Simulation summary

HSE gives Hg$_{2}$MgSTe$_{2}$ (Cmc2$_{1}$) a calculated energy band gap of 1.20 eV.
r²SCAN gives GaO$_{6}$Tb$_{3}$ (Cmc2$_{1}$) (remark: 4f levels left out) a calculated energy band gap of 4.31 eV.
HSE predicts that PrPO$_{4}$ (praseodymium phosphate) (I4$_{1}$/amd) (remark: 4f levels left out) has a calculated energy band gap of 7.21 eV.
HSE predicts that V4O7 (P-1) has a calculated energy band gap of 2.13 eV. When it is measured, the band gap is 0.15 eV.
HSE gives MgNb$_{2}$O$_{6}$ (magnesium niobate) (P2$_{1}$/c) a calculated energy band gap of 4.85 eV. In the lab, MgNb2O6 (Pbcn) shows an optical gap of 4.2 eV (single crystal, 15 K, optical absorption edge).
HSE predicts that Ge$_{3}$PbSe$_{4}$ (R3m) has a calculated energy band gap of 0.73 eV.
DD-RSH-CAM predicts that 4H-silicon carbide (P6$_{3}$mc) has a calculated energy band gap of 3.36 eV. Measurements on it find a band gap of 3.26 eV (4H, below 5 K).
HSE gives As$_{2}$BaO$_{8}$Zn$_{2}$ (P2$_{1}$/c) a calculated energy band gap of 5.20 eV.
HSE gives Cd3Nb(H2PO3)8·4H2O (P1) a calculated energy band gap of 2.25 eV.
DD-r2SCANH with spin-orbit coupling predicts that CaCdHf$_{2}$O$_{6}$ (R3) has a calculated energy band gap of 6.39 eV.
HSE predicts that K$_{2}$SnTe$_{3}$ (P$\bar{1}$) has a calculated energy band gap of 1.03 eV.
HSE gives HfS$_{4}$Sr$_{2}$ (Pbca) a calculated energy band gap of 2.41 eV.
r2SCAN+rVV10 gives F$_{5}$K$_{2}$Pd (P4/mmm) a calculated energy band gap of 1.12 eV.
r²SCAN gives MoNb$_{4}$Sb$_{4}$ (I4/m) a calculated energy band gap of 0.00 eV.
r2SCAN+rVV10 predicts that NaSn(HPO4)F (P21/c) has a calculated energy band gap of 3.77 eV.
r2SCAN0 gives PbZrO3 (Amm2) a calculated energy band gap of 4.68 eV.
DD-RSH-CAM with spin-orbit coupling predicts that Ca$_{4}$O$_{5}$Zn (I4) has a calculated energy band gap of 6.37 eV.
HSE gives GaK$_{2}$NaP$_{2}$ (Ibam) a calculated energy band gap of 2.26 eV.
HSE predicts that B$_{2}$FeO$_{4}$ (C2/c) has a calculated energy band gap of 3.65 eV.
r2SCAN+rVV10 gives Ag$_{2}$AlBSe$_{4}$ (I$\bar{4}$) a calculated energy band gap of 1.82 eV.
G0W0 with spin-orbit coupling gives Ba3ZnSb2O9 (P63/mmc) a calculated energy band gap of 4.63 eV.
HSE gives TaNbO4 (Cmmm) a calculated energy band gap of 0.00 eV.
r²SCAN predicts that Sn(SeO$_{3}$)$_{2}$ (tin(IV) selenite) (Pa$\bar{3}$) (no spin) has a calculated energy band gap of 4.27 eV.
HSE predicts that Ag$_{2}$C$_{6}$H$_{3}$O$_{4}$SBr·H$_{2}$O (P2$_{1}$/c) has a calculated energy band gap of 3.54 eV.
r2SCANh gives BiO$_{7}$Y$_{3}$ (Cmcm) a calculated energy band gap of 2.85 eV.
GGA-PBEsol gives Ca3Pt2Ga (Fd-3m) a calculated energy band gap of 0.00 eV.
HSE predicts that LaS$_{3}$Sb (P2$_{1}$/c) has a calculated energy band gap of 2.26 eV.
HSE gives ZnTa$_{2}$O$_{6}$ (zinc tantalate) (Pbcn) a calculated energy band gap of 5.57 eV. Experimentally, it has a band gap of 4.36 eV.
HSE gives Cu$_{2}$GeSSe$_{2}$ (Cc) a calculated energy band gap of 0.72 eV.
HSE gives Bi$_{25}$GaO$_{39}$ (P1) a calculated energy band gap of 3.55 eV.
HSE predicts that Ge3AsTe6 (P21/m) has a calculated energy band gap of 0.00 eV.
HSE predicts that Na2PO3 (C2/m) has a calculated energy band gap of 6.14 eV.